Simulation summary

crystal, symmetry, system, functional, remark, result, measured
GaPd2Cu, Fm-3m, -, HSE06, without LO-TO splitting, top optical phonon 200 cm⁻¹, -
Zr2Ni2GeSi, "P4mm, tetragonal", -, PBEsol, -, "resistivity times mean free path, ρλ (in the basal plane) 14.12 10⁻¹⁶ Ω m²; resistivity times mean free path, ρλ (along c) 35.77 10⁻¹⁶ Ω m²; Poisson's ratio (Hill average) 0.268; longitudinal speed of sound in a polycrystal 6.232 km/s; transverse speed of sound in a polycrystal 3.509 km/s; elastic Debye temperature 469.8 K", -
InGaSSe, "P3m1, trigonal", -1.5% biaxial strain in the (0001) plane, PET-OMAD-S+D3(BJ) (machine-learned potential), -, volume 22.9 Å³ per atom, -
PdPbF6, "R-3, rhombohedral", -, SG4, -, hole mass (harmonic mean over directions) 2.507 m_e, -
In4Al3As2Bi5, "R3m, rhombohedral", -, PET-OMat-S (machine-learned potential), -, elastic constant C44 16.05 GPa; Poisson's ratio (Hill average) 0.296; longitudinal speed of sound in a polycrystal 3.157 km/s; transverse speed of sound in a polycrystal 1.698 km/s; elastic Debye temperature 173.9 K, -
LaNiRuSn2, I-4m2, -, r²SCAN, -, density 8.244 g/cm³; mean distance to the nearest neighbour 2.740 Å; lattice constant a 4.377 Å; lattice constant c 11.27 Å; mean distance from the Sn site to its 4 nearest neighbours 2.568 Å, -
SrAl2Se4, P4/nbm, -, MACE-MPA-0+D3(BJ) (machine-learned potential), -, elastic constant C44 24.02 GPa; highest zone-centre vibration of the computed cell 424.4 cm⁻¹; Poisson's ratio (Hill average) 0.252; longitudinal speed of sound in a polycrystal 4.091 km/s; transverse speed of sound in a polycrystal 2.357 km/s; elastic Debye temperature 262.8 K, -
GaAl2B2N5, "Cm, monoclinic", +1.8% shear strain between [001] and [010], PET-MAD-S 1.6 (machine-learned potential), without LO-TO splitting, top optical phonon 1015 cm⁻¹, -
FeIr5, "Cmmm, orthorhombic", -1.2% uniaxial strain along [100], PBEsol, -, net moment 0.00 μB per atom, -
BeZn3S4, "P-43m, cubic", -, r²SCAN, -, volume 18.2 Å³ per atom, -
Sc2Zr2Ag, "I4/mmm, tetragonal", -, r²SCAN+SOC, -, computed band gap 0.00 eV, -
BaZnSbH, "P3m1, trigonal", -, DSH, -, computed band gap 1.75 eV, -
Mo2Ge, "P-31m, trigonal", -, r²SCAN, doubtful: it relaxed to a cell whose proportions differ from the given one's by over 8%, computed band gap 0.00 eV, -
B2 rhodium aluminide, -, -, PBEsol+DMFT, -, largest lasting moment of a d shell in the paramagnet 0.036 μB; largest instantaneous moment of a d shell 1.120 μB; mass enhancement of the quasiparticles 1.068, -
GaAl2P3, "P3m1, trigonal", +3% uniaxial strain along [0001], GW (G0W0 from PBE), -, computed band gap 2.05 eV, -
ZrTiCSe, "P-6m2, hexagonal", -, MACE-MPA-0 (machine-learned potential), -, shear modulus (Hill average) 90.34 GPa; Young's modulus (Hill average) 225.6 GPa; elastic constant C11 267.3 GPa; elastic constant C12 88.63 GPa; elastic constant C13 94.42 GPa; elastic constant C33 255.3 GPa, -
TiMo5Al2C4, "P3m1, trigonal", on the lattice of TiNb5Al2C4, mBEEF, -, computed band gap 0.00 eV, -
W3N, "P6322, hexagonal", -, PBEsol, -, resistivity at 300 K 47.6 μΩ cm, -
ScPtBi, F-43m, -, PBEsol, -, Poisson's ratio (Hill average) 0.315; longitudinal speed of sound in a polycrystal 3.942 km/s; transverse speed of sound in a polycrystal 2.050 km/s; elastic Debye temperature 242.4 K, -
strontium dialuminate, "C2/c, monoclinic", +2% uniaxial strain along [010], PBEsol, -, volume 13.2 Å³ per atom, unstrained SrAl4O7 (C2/c): volume 13.03 Å³/atom (diffraction)
TiCuAl2, P4mm, -, PBEsol, without LO-TO splitting, top optical phonon 320 cm⁻¹, -
Hf3Fe2Ni, "P4/mmm, tetragonal", -, LAK, doubtful: it includes the strain energy of another functional's geometry, energy of formation -0.03 eV per atom, -
InGa2Sb3, "P63mc, hexagonal", -, r²SCAN+SOC, -, energy of formation -0.20 eV per atom, -
Ta3Cr, "P4/mmm, tetragonal", -2% biaxial strain in the (100) plane, r²SCAN+SOC, -, "density of states within about 0.2 eV of the Fermi level 1.142 states/eV per atom; mean Fermi velocity 4.475 10⁵ m/s; energy relative to the unstrained cell 9.289 meV/atom; mean in-plane stress, positive in tension -5.009 GPa", -
As2Sb2SeSTe4, P2/m, -, HSE06+D3(BJ), -, volume 26.3 Å³ per atom, -
ZrTi2Se6, "P-3m1, trigonal", -1.2% uniaxial strain along [1-100], r²SCAN+D3(BJ), without LO-TO splitting, top optical phonon 303 cm⁻¹, -
O1-nickel dioxide, "P-3m1, trigonal", +0.8% uniaxial strain along [1-100], SevenNet-0+D3(BJ) (machine-learned potential), -, "energy relative to the unstrained cell 0.426 meV/atom; uniaxial stress, positive in tension 1.815 GPa", -
HfPt5, "Cmmm, orthorhombic", -, PBEsol+SOC, -, computed band gap 0.00 eV, -
GaGeSb2, "R-3m, rhombohedral", -, PET-OMat-S (machine-learned potential), -, bulk modulus 65 GPa, -
Lu3GaAlN5, "I4mm, tetragonal", -, r²SCAN, -, density 9.624 g/cm³; mean distance to the nearest neighbour 2.145 Å; lattice constant a 3.238 Å; lattice constant c 22.76 Å; mean distance from the Lu site to its 6 nearest neighbours 2.301 Å, -
AlIn3S2Se4, "Cm, monoclinic", on the lattice of AlGa3S2Se4, HSE06, without LO-TO splitting, top optical phonon 493 cm⁻¹, -
Pb3Si5, "I-42m, tetragonal", -, HSE06, without LO-TO splitting, top optical phonon 451 cm⁻¹, -